Cl_O in InGaO₃ (R3̄) (1 of 24 replaced) was studied in optB86b-vdW, where its theoretical widest gap near the Fermi level equals 1.196 eV and its theoretical gap between filled and empty levels equals 0.000 eV. Experimentally, undoped InGaO3 (β-Ga2O3 type, C2/m) has a band gap of 3.3 eV (approximate).
Within LDA, BaGa5 (P6/mmm) is found to have a formation energy of -0.3 eV/atom.
CoNiCu₂ (I4̄m2) was studied in PBEsol, where its formation energy equals 0.1 eV/atom.
An atomically thin sheet of BiSbSeTe₂ (R3m) (1-layer) was studied in optB88-vdW, where its cleavage energy equals 0.4 J/m2.
Within PBEsol, Hf_Zr (next to 6 N) in Zr₅C₂N₃ (R3̄m) (20% Hf doping) is found to have a lattice constant a of 3.248 Å, a lattice constant c of 39.76 Å, a mean distance from the doped site to its 6 nearest neighbours of 2.250 Å and a change in volume per atom of -0.788 %.
Au substituting for Mg (site 1 of 2) in Mg2AlNbO6 (R3) (25% Au) was studied in PBE, where its lattice constant a equals 5.139 Å, its lattice constant c equals 14.29 Å, its mean distance from the doped site to its 6 nearest neighbours equals 2.343 Å and its change in volume per atom equals 4.171 %.
rock-salt NaH was studied in r2SCAN, where its volume equals 14 Å³/atom. When it is measured, the volume is 14.53 Å³/atom (diffraction).
Within PBEsol, Si3Ge (P-4m2) is found to have a density of 3.156 g/cm³, a mean distance to the nearest neighbour of 2.368 Å, a mean distance from Ge to its 4 nearest neighbours of 2.392 Å and a mean distance from Si to its 4 nearest neighbours of 2.370 Å.
An atomically thin sheet of rhombohedral MoS₂ (number of layers: 3) was studied in PBE (remark: doubtful), where its electron affinity equals 4.1 eV. Experimentally, MoS2 (P63/mmc) has an electron affinity of 4 eV.
The (110) surface plane of CdHgS₂ (Pmn2₁) (14.6 Å thin film) was studied in PBE+D3(BJ) (remark: doubtful: it includes the strain energy of another functional's geometry), where its surface energy equals 0.4 J/m2.
Within LAK, Ti substituting for Sc in ScRh3B (Pm-3m) (25% Ti) is found to have a density of states within about 0.4 eV of the Fermi level of 0.463 states/eV per atom.
Cuᵢ⁰ in chalcopyrite CuInSe₂ (I4̄2d) (32-atom supercell, referenced to the pure elements) was studied in LDA (remark: doubtful: it includes the strain energy of another functional's geometry), where its formation energy equals 1.3 eV.
Within r2SCAN, hexagonal CdTe (remark: doubtful: it includes the strain energy of another functional's geometry) is found to have a formation energy of -0.6 eV/atom. Experimentally, CdTe (F-43m) has a formation enthalpy of -100.7 kJ/mol (298.15 K, calorimetry).
The (001) surface of SrCuO2 (Cmcm) (8.0 Å film) was studied in WC, where its ionization energy equals 3.7 eV.
A sheet of Bi2InSbTe6 was studied in PBEsol (remark: doubtful), where its electron affinity equals 4.8 eV.
Within PET-OMat-S (machine-learned potential), Inᵢ⁰ in w-InN (supercell of 36 atoms, under indium-rich conditions) is found to have a formation energy of 5.2 eV.